DFT results

[r²SCAN] Hf₃BN₂ [Immm, #71], (105) facet: work function Φ = 2.86 eV
[r²SCAN] Hf2Si [I4/mcm], (111) surface: work function Φ = 3.83 eV
[r²SCAN] Ti2Nb3Mo4 [P-3m1], (01-13) surface: work function Φ = 3.68 eV
[PBEsol] ZrCu₂Te₃ [C2/m, #12], (40-1) facet: work function Φ = 4.40 eV
[PBEsol] SnRhMg₃ [Cmcm, #63], (100) facet: work function Φ = 4.02 eV
[r²SCAN] V₅Nb₃ [Cmmm, #65], (010) facet: work function Φ = 4.66 eV
[r²SCAN] Al₁₈Ni₉Mn₈W [C2/m, #12], (11-1) facet: work function Φ = 4.74 eV
[r²SCAN] Sn₄Cu₈Ca₃ [P6₃mc, #186], (11-20) facet: work function Φ = 3.48 eV
[r²SCAN] BaAg3Te3 [P63/m], (30-31) surface: work function Φ = 4.91 eV
[r²SCAN] NaAu2Al2 [P4/nmm], (101) surface: work function Φ = 3.45 eV
[r²SCAN] Nb₂O₃ [C2/c, #15], (310) facet: work function Φ = 3.82 eV
[r²SCAN] LaGe [Pnma], (010) surface: work function Φ = 2.83 eV
[r²SCAN] NiScSi [Pnma, #62], (101) facet, no spin: work function Φ = 3.34 eV
[r2SCAN+rVV10] rock salt NbC [Fm-3m, #225], (100) facet: work function Φ = 3.73 eV [observed: NbC (Fm-3m): work function 4.02 eV (298 K)]
[r²SCAN] AgSn2Sb3 [Cc], (010) surface: work function Φ = 4.56 eV
[r2SCAN+rVV10] half-Heusler LuPtSb [F-43m], (100) surface: work function Φ = 3.87 eV
[r²SCAN] Co₅Fe₆Mn [Cmmm, #65], (021) facet: work function Φ = 4.00 eV
[r²SCAN] bcc Mo, (110) facet: work function Φ = 4.58 eV [observed: work function 4.95 eV ((110) face)]
[r²SCAN] Am₂MnN₃ [Immm, #71], (001) facet: work function Φ = 2.92 eV
[r²SCAN] AgTb₂Si₃ [Fmmm, #69], (110) facet: work function Φ = 3.81 eV
[r²SCAN] NiAs-type BiPt [P6₃/mmc, #194], (11-20) facet: work function Φ = 4.37 eV
[r²SCAN] RuNb [P4/mmm, #123], (101) facet: work function Φ = 4.31 eV
[r²SCAN] ZrFeCo [Imma], (103) surface: work function Φ = 3.87 eV
[r²SCAN] CuAsTe [Pnma, #62], (011) facet: work function Φ = 5.01 eV
[r²SCAN] SnVRh₂ [I4/mmm, #139], (112) facet: work function Φ = 4.47 eV
[r²SCAN] ThGe₂ [Cmmm, #65], (110) facet: work function Φ = 4.33 eV
[r2SCAN+rVV10] Sc₆O₅ [C2/m, #12], (20-1) facet: work function Φ = 3.15 eV
[r²SCAN] NaYIrO4 [Pnma], (102) surface: work function Φ = 4.54 eV
[PBEsol] HfZnAl [Imma], (112) surface: work function Φ = 4.28 eV
[r²SCAN] Ru₂Mo [Cmcm, #63], (010) facet: work function Φ = 4.43 eV
[r2SCAN+rVV10] Nb₃Ge [P4₂/n, #86], (130) facet: work function Φ = 4.00 eV
[r²SCAN] RuLaSiN [P4/nmm, #129], (001) facet: work function Φ = 2.33 eV